First-principles data

EV93 gives Au2HgSiSeTe3 (space group P1) a theoretical smallest direct gap of 0.385 eV. hybrid DFT (HSE06) gives rhombohedral CuGaTi₂S₆ (space group No. 146) a theoretical smallest direct gap of 1.017 eV. SCAN+rVV10 gives hexagonal cuprous cyanide (space group No. 183) (+1.2% (112̄0) biaxial strain) a theoretical smallest direct gap of 1.528 eV. PBE0 predicts that CsKNa2Mg4P4 (space group I4mm) has a theoretical smallest direct gap of 2.605 eV. LAK predicts that triclinic MgCdHg₂Se₄ (space group No. 2) (+2.4% (010) biaxial strain) has a theoretical smallest direct gap of 1.889 eV. mBJ gives tetragonal MgAg₂SnSe₄ (space group No. 121) (-1.5% (110) biaxial strain) a theoretical smallest direct gap of 0.941 eV. hybrid DFT (HSE06) gives AuAsF6 (space group Fm-3m) a theoretical smallest direct gap of 2.185 eV. DD-r2SCANH predicts that tetragonal Zr₄N₂O₅ (space group No. 108) (-2% (110) biaxial strain) has a theoretical smallest direct gap of 4.080 eV. hybrid DFT (HSE06) predicts that tetragonal Cs₂NiBrCl₅ (space group No. 107) has a theoretical smallest direct gap of 1.853 eV. WC gives Ca2GaTaO6 (space group I4/m) a theoretical smallest direct gap of 4.309 eV. hybrid DFT (HSE06) gives tetragonal Cs₂GeCl₅Br (space group No. 107) (+1.5% axial strain in the [001] direction) a theoretical smallest direct gap of 3.309 eV, a directionally averaged hole effective mass (harmonic mean) of 1.768 m_e, an E_strain of 0.155 meV/atom and a uniaxial stress (tension positive) of 0.143 GPa. HSE06+D3(BJ) gives monoclinic Zr₂SnSSe₅ (space group No. 8) (-0.8% (001) biaxial strain) a theoretical smallest direct gap of 1.043 eV. hybrid DFT (HSE06) gives trigonal strontium metaniobate (space group No. 162) a theoretical smallest direct gap of 5.410 eV. In experiments on SrNb2O6 (P21/c), the band gap is 4.18 eV (powder, UV-vis diffuse reflectance absorption edge). hybrid DFT (HSE06) predicts that orthorhombic scandium sesquisulfide (space group No. 70) (+2.4% (001) biaxial strain) has a theoretical smallest direct gap of 2.045 eV, a directionally averaged hole effective mass (harmonic mean) of 0.436 m_e, an E_strain of 9.347 meV/atom and a mean in-plane stress σ_∥ (positive = tensile) of 2.819 GPa. When unstrained Sc2S3 (Fddd) is measured, the band gap is 2.8 eV. rVV10 gives C2H6Cl5TaTe (space group Cmc21) a theoretical smallest direct gap of 1.671 eV. hybrid DFT (HSE06) predicts that tetragonal Zn₂SnSiAs₄ (space group No. 82) has a theoretical smallest direct gap of 1.374 eV. hybrid DFT (HSE06) gives baddeleyite-type TaNO a theoretical smallest direct gap of 3.390 eV. Experimentally, it has a smallest direct gap of 2.67 eV (powder, optical). SCAN gives tetragonal KLaSn₂O₆ (space group No. 123) (-2.4% axial strain in the [100] direction) a theoretical smallest direct gap of 2.926 eV. hybrid DFT (HSE06) predicts that Ba3SnS4 (space group Pmm2) has a theoretical smallest direct gap of 1.372 eV. hybrid DFT (HSE06) gives rhombohedral Mg₃Be₂Se₄Te (space group No. 160) a theoretical smallest direct gap of 2.037 eV and a directionally averaged hole effective mass (harmonic mean) of 0.459 m_e. WC gives trigonal Li₁₄P₂N₆O₃ (space group No. 147) (+1.2% (0001) biaxial strain) a theoretical smallest direct gap of 3.963 eV. LDA+U predicts that monoclinic C₃H₆CrN₂O₆ (space group No. 11) (pressurized to 0.5 GPa) has a theoretical smallest direct gap of 1.466 eV. HSE06+D3(BJ) gives triclinic C₁₆H₁₀CdN₄O₂ (space group No. 2) a theoretical smallest direct gap of 3.485 eV and a directionally averaged hole effective mass (harmonic mean) of 2.366 m_e. DFT (PBEsol) predicts that tetragonal sodium monouranate (space group No. 139) has a theoretical smallest direct gap of 2.208 eV.